How well do first-principles methods describe C5H8O5N2 (P-1)?

Volume: lab: 8.94 Å³/atom (294 K, diffraction) | calculated: r²SCAN+rVV10 8.37 Å³/atom